Calculated properties

Formula; Symmetry; System; Theory; Remark; Maximum zone-center phonon frequency (no LO-TO splitting) [1/cm]; measured
hcp Sc; P63/mmc; -; SevenNet-0 (machine-learned potential); without LO-TO splitting; 173; highest zone-centre phonon 230.5 cm⁻¹ (inelastic neutron scattering)
ZrTiCu2; #8; -; MACE-MPA-0 (machine-learned potential); without LO-TO splitting; 228; -
molybdenum monophosphide (MoP); #187; -2% biaxial strain parallel to (10-10); vdW-DF-cx; without LO-TO splitting; 429; unstrained MoP (P-6m2): highest zone-centre phonon 409 cm⁻¹ (single crystal, Raman at room temperature)
SnGeSeTe; #160; -; rVV10; without LO-TO splitting; 163; -
Ga3AlSe6; Cm; -; SevenNet-0 (machine-learned potential); "doubtful: it relaxed to a cell whose proportions differ from the given one's by over 8%; without LO-TO splitting"; 321; -
CrWMo2O12; #44; -; PET-MAD-S 1.6 (machine-learned potential); "doubtful: it relaxed to a cell whose proportions differ from the given one's by over 8%; without LO-TO splitting"; 1039; -
sodium bismuth disulfide (NaBiS2); #166; -; DFT (PBEsol); without LO-TO splitting; 253; -
silver monobromide (AgBr); #225; at the lattice parameters of AgCl; DFT (PBEsol); without LO-TO splitting; 131; unstrained AgBr (rock-salt, Fm-3m): zone-centre TO phonon 79.6 cm⁻¹
K2PdC2; P-3m1; -; PET-MAD-S 1.6 (machine-learned potential); without LO-TO splitting; 1820; highest zone-centre phonon 1850 cm⁻¹ (powder, Raman)
Al4Ga3N5As2; #160; -; PET-OMat-S (machine-learned potential); without LO-TO splitting; 790; -
YAlO3; R-3c; -1.2% uniaxial strain along [0001]; DFT (PBEsol); without LO-TO splitting; 770; -
GeSb2Se2Te2; #44; -; PET-OMAD-S (machine-learned potential); without LO-TO splitting; 193; -
NaCl-type calcium monotelluride; -; -; r2SCAN meta-GGA; without LO-TO splitting; 160; -
TiMoCr2; #225; -; DFT (PBE); without LO-TO splitting; 304; -
MgCo3O4; #8; -; rigid-ion Morse (force field); without LO-TO splitting; 608; -
Ca2F3Cl; #160; -; DFT (PBEsol); without LO-TO splitting; 374; -
carbon dioxide (CO2); #180; -; DFT (PBEsol); without LO-TO splitting; 1243; CO2 (alpha-CO2 (cubic), Pa-3): highest zone-centre phonon 2344 cm⁻¹ (film, 65 K, infrared transmission spectroscopy)
SiSn; #51; (001) biaxial strain, ε_∥ = -2.4%, ε_⊥ = 0; DFT-LDA; without LO-TO splitting; 454; -
HfSeO; -; two-dimensional (2D) nanosheet, ε_biax = +2% in plane; r2SCAN meta-GGA; without LO-TO splitting; 445; -
rock-salt indium monoarsenide; #225; -; DFT-LDA; without LO-TO splitting; 128; InAs (zincblende, F-43m): highest zone-centre phonon 217.4 cm⁻¹ (300 K, polarized micro-Raman)
AuCuNiSn; #25; -; PET-OMat-S (machine-learned potential); without LO-TO splitting; 205; -
Li2PdAu; #225; -; DFT-LDA; without LO-TO splitting; 456; -
SiGe; R-3m; -0.5% biaxial strain in the (11-20) plane; DFT (PBEsol); without LO-TO splitting; 473; Si0.5Ge0.5 (diamond-type random alloy, Fd-3m): highest zone-centre phonon 490 cm⁻¹ (film, 300 K, Raman scattering)
Ca3BiPO8; #160; -; SevenNet-0 (machine-learned potential); without LO-TO splitting; 924; -